tetragonal F13 Rb1 Sb4 (No. 87) / r2SCAN+D3 / formation energy per atom: -2.53 eV/atom
DyGaSb2 (Cmcm) / r²SCAN / density: 7.54 g/cc / formation energy with respect to competing phases: 116 meV per atom / DOS at the Fermi level: 0.21 per eV per atom
trigonal Ag1 Se2 Y1 (No. 164) / r2SCAN+rVV10 / formation energy per atom: -1.41 eV/atom
monoclinic Mn2 O6 Te1 (No. 14) / r2SCAN+U / current spin polarization along the optimal direction: 0.0 % / maximum altermagnetic splitting ΔE_max: 0.00 eV / average altermagnetic spin splitting: 0.000 eV / energy gain of the most stable altermagnetic configuration over the lowest non-altermagnetic one: -13.7 meV per magnetic atom
orthorhombic Ag2 Ba1 Se4 Sn1 (No. 23) / a Pourbaix diagram (r2SCAN+rVV10, with tabulated energies of ions and oxides) / max. dissolved or volatilized atom fraction (O and H not counted, pH 7, E = −0.7 to 0.7 V): 75 % / Pilling–Bedworth ratio for the O-containing solids formed at the material's least stable point from −0.7 to 0.7 V at pH 7: 0.2 / maximum Pourbaix decomposition energy at pH 7 from −0.7 to 0.7 V: 0.66 eV/atom
rhombohedral F7 Ta1 V1 (No. 146) / r2SCAN+U / density: 5.02 g/cc / formation energy with respect to competing phases: 30 meV per atom
rhombohedral Fe1 La1 Mn1 O6 Sr1 (No. 146) / r2SCAN+U / formation energy per atom: -2.72 eV/atom
alpha-UO3 (No. 164) / r2SCAN+U / formation energy per atom: -3.07 eV/atom [observed: UO3 (orthorhombic): formation enthalpy = -1223.8 kJ/mol (298 K)]
tetragonal Al1 B1 Cu2 S4 (No. 121) / HSE06 / calculated minimum direct band gap: 2.65 eV / density: 3.73 g/cc / formation energy with respect to competing phases: 54 meV per atom
Ba3BiI3 (Pm-3m) / PBE / atomic volume: 50.9 Å³ per atom
orthorhombic ordered TlAgTe0.5S0.5 (No. 26) / r2SCAN+rVV10 / modulus of elasticity in shear: 13 GPa / E: 35 GPa
orthorhombic H2 Ni1 O2 (No. 31) / r²SCAN / magnetization M: 0.00 Bohr magnetons per atom